DFT results

ZnSiO3 in R32, +2% biaxial strain in the (0001) plane by rigid-ion Morse (force field) → mean atomic volume 9.2 A^3/atom; vs experiment: unstrained ZnSiO3 (C2/c): volume 11.05 Å³/atom (diffraction)
InSc5N6 in #65 by SevenNet-0 (machine-learned potential) → mean atomic volume 11.7 A^3/atom
Pd3In3Sn2 in R3m, at 2 GPa by PBE → mean atomic volume 21.9 A^3/atom
Nb2MgCaP4 in #123 by PBE → mean atomic volume 18.0 A^3/atom
SnSi2Ge3 in #44, -0.5% uniaxial strain along [001] by SevenNet-0 (machine-learned potential) → mean atomic volume 24.0 A^3/atom
TaTiBa2O6 in #123 by PBE → mean atomic volume 13.6 A^3/atom
CaMg2PBi in #156 by PBEsol → mean atomic volume 25.1 A^3/atom
InNi2Sb in #225 by SCAN → mean atomic volume 15.7 A^3/atom
TcN in #221, at 1.5 GPa by PBEsol → mean atomic volume 10.6 A^3/atom
Ti2SnBa3O9 in #123 by rigid-ion Morse (force field) → mean atomic volume 13.2 A^3/atom
Hg4MgS4Se in #160 by PET-OMat-S (machine-learned potential) → mean atomic volume 26.9 A^3/atom
AlB2-type CaSi2 by SevenNet-l3i5 (machine-learned potential) → mean atomic volume 20.8 A^3/atom; vs experiment: CaSi2 (P-3m1): volume 22.25 Å³/atom (diffraction)
ordered Zr0.5Hf0.5O2 in #115 by PET-OMat-S (machine-learned potential) → mean atomic volume 11.4 A^3/atom
Pb2NbZrO6 in P4/mmm by SevenNet-l3i5 (machine-learned potential) → mean atomic volume 14.4 A^3/atom
ordered Ga0.5Al0.5As in #156 by PBEsol → mean atomic volume 22.8 A^3/atom
CSi2 in P3m1 by PET-OMAD-S (machine-learned potential) → mean atomic volume 12.9 A^3/atom